Crystal & Symmetry & Case & lab value & Method & Remark & Result \\
\hline
ordered Ta$_{0.5}$Nb$_{0.5}$Al$_3$ & P4/mmm & on the lattice of TaNbW6 & - & DFT (PBEsol) & without LO-TO splitting & highest-frequency Γ mode without LO–TO splitting 295 1/cm \\
RbBr$_2$ & C2/m & - & - & r2SCAN meta-GGA & - & mean distance d$_{avg}$ of the 9 nearest atoms from the Rb site 3.660 Å \\
ZrSiC$_2$ & P6$_3$mc & - & - & PET-OMAD-S+D3(BJ) (machine-learned potential) & - & elastic tensor component C$_{44}$ 28.99 GPa; Poisson's ratio (Voigt–Reuss–Hill average) 0.351; longitudinal wave speed c$_L$ in a polycrystal 7.252 km/s; shear sound speed (polycrystalline) 3.477 km/s; Debye characteristic temperature from elastic data 495.5 K \\
ordered Ba$_{0.5}$Sr$_{0.5}$LaPt$_4$ & Immm & - & - & WC & - & density of electronic states g(E) within roughly 0.4 eV on either side of the Fermi level 0.636 states/eV per atom \\
BiSb$_3$Te$_6$ & R3m & - & BiSb3Te6 (alloy, R-3m): band gap 0.17 eV (FTIR absorption edge) & SCAN0 & - & theoretical E$_g$^dir 0.967 eV \\
HfNiBi & F$\bar{4}$3m & +3% biaxial strain in the (110) plane & - & HSE06 hybrid DFT & - & density of electronic states g(E) within roughly 0.2 eV on either side of the Fermi level 0.447 states/eV per atom; Fermi velocity averaged over the Fermi surface 6.240 10⁵ m/s; ΔE vs. the undeformed cell 17.32 meV per atom; direction-averaged in-plane stress σ$_{ip}$ (positive for tension) 4.670 GPa \\
NaBiHf2O6 & Imm2 & +1% uniaxial strain along [001] & - & MACE-MPA-0 (machine-learned potential) & - & lowest zone-center optical phonon frequency (negative if imaginary) -32.52 1/cm \\
Sc$_2$Se$_2$Te & Immm & - & - & r²SCAN+SOC & - & ΔH$_f$ -1.78 eV atom⁻¹ \\